{"compound": "NiK2H4", "space_group": "I4/mmm, No. 139", "system": "+2.25% shear, axes [001] and [100]", "method": "HSE06", "calculated bandgap energy [eV]": 3.15}
{"compound": "W2CoAg", "space_group": "Pmm2", "method": "EAM (force field)", "lowest q = 0 optical phonon frequency ν_opt (minus sign if imaginary) [cm-1]": -42.68}
{"compound": "Ga3InAs2Sb2", "space_group": "Pmm2, No. 25", "method": "HSE06", "calculated bandgap energy [eV]": 0.35}
{"compound": "LaYAl2O6", "space_group": "R32", "method": "r2SCAN", "density ρ [g/cm3]": 5.960, "average nearest-neighbor distance ⟨dNN⟩ [Å]": 1.988, "lattice parameter along the a axis [Å]": 5.317, "lattice parameter c [Å]": 12.90, "mean distance between the yttrium site and the 3 closest atoms [Å]": 2.296}
{"compound": "Nb7Ni6", "space_group": "R-3m", "system": "at 20 GPa", "method": "r2SCAN", "lattice parameter along the a axis [Å]": 4.771, "lattice parameter c [Å]": 26.08, "density ρ [g/cm3]": 9.712, "average nearest-neighbor distance ⟨dNN⟩ [Å]": 2.486, "shortest Ni–neighbor distance in the first coordination shell [Å]": 2.342, "longest Ni–neighbour distance in the first coordination sphere [Å]": 2.916}
{"compound": "GaNbZrC", "space_group": "P3m1, No. 156", "method": "r2SCAN", "calculated bandgap energy [eV]": 0.00}
{"compound": "TiV2SnS8", "space_group": "P2/m", "method": "rVV10", "density of states within about 0.4 eV of the Fermi energy [states/eV per atom]": 0.542, "near-EF spin polarization [%]": 62.65, "G_Hill [GPa]": 24.12, "Young's modulus (Voigt–Reuss–Hill average) [GPa]": 60.86, "maximum atom-resolved spin moment [Bohr magnetons]": 1.050, "Poisson's ratio (Hill)": 0.262}
{"compound": "C5H8S3", "space_group": "C2/c, No. 15", "method": "HSE06+D3", "calculated bandgap energy [eV]": 3.38}
{"compound": "AlLaSiO5", "space_group": "C2/c, No. 15", "method": "DD-r²SCANH", "calculated min. direct gap [eV]": 8.329, "50th-percentile optical transition energy [eV]": 15.04}
{"compound": "Al4NiPtCu2", "space_group": "Fmm2, No. 42", "method": "LDA", "remark": "doubtful: it includes the strain energy of another functional's geometry", "energy relative to the P4/mmm ordering [meV/atom]": -11.09}
{"compound": "K3AsS4 (potassium thioarsenate)", "space_group": "I-42m, No. 121", "method": "HSE06", "calculated min. direct gap [eV]": 3.482}
{"compound": "RuTe5", "space_group": "Cmmm, No. 65", "method": "HSE03", "calculated bandgap energy [eV]": 0.00}
{"compound": "Pb2RuCaO6", "space_group": "R-3, No. 148", "system": "[1-100] axis strained by +4.5%, remaining dimensions unchanged", "method": "PBEsol", "net magnetic moment μ [μB per atom]": 0.16}
{"compound": "LaAu4Ga3", "space_group": "P4/mmm", "method": "PBEsol", "density of states within about 0.2 eV of the Fermi energy [states/eV per atom]": 0.488}
{"compound": "MnCu2Pt2", "space_group": "R-3m, No. 166", "method": "HISS", "remark": "not the ground state", "density of states within about 0.2 eV of the Fermi energy [states/eV per atom]": 0.454, "near-EF spin polarization [%]": -25.82, "maximum atom-resolved spin moment [Bohr magnetons]": 4.305}
{"compound": "spinel zinc gallate", "space_group": "Fd-3m, No. 227", "system": "uniaxial [001] strain of +1.6%", "method": "GLLB-SC", "electron effective mass m* [mₑ]": 0.29}
{"compound": "Sn3Ca4O10", "space_group": "I4/mmm, No. 139", "method": "MACE-MPA-0 (machine-learned potential)", "formation energy from the elements [eV atom⁻¹]": -2.34}
{"compound": "CO2", "space_group": "P42/mnm", "method": "LDA", "calculated bandgap energy [eV]": 6.44}
{"compound": "SnGeS3", "space_group": "P21/c", "method": "rev-vdW-DF2", "calculated min. direct gap [eV]": 1.541, "lab value": "band gap 2.23 eV"}
{"compound": "AuAg2Pt3Mg6Ba3", "space_group": "Fmm2, No. 42", "system": "(010) plane strained biaxially by +1.5%", "method": "PBEsol", "V/N [Å³/atom]": 24.0}
{"compound": "NbMo", "space_group": "Pm-3m", "system": "-2% uniaxial strain along [110]", "method": "PBEsol", "lowest q = 0 optical phonon frequency ν_opt (minus sign if imaginary) [cm-1]": 254.9}
{"compound": "MoVPtS6", "space_group": "Cm, No. 8", "system": "same cell size and shape as PtVMoSe6", "method": "OFR2", "density of states within about 0.2 eV of the Fermi energy [states/eV per atom]": 0.450}
{"compound": "Ruddlesden-Popper MoSr2O4", "method": "SCAN", "calculated bandgap energy [eV]": 0.00, "lab value": "band gap 0 eV (a metal, no gap)"}
{"compound": "AuC2N3", "space_group": "Cmcm, No. 63", "method": "rVV10", "electron effective mass m* [mₑ]": 0.28}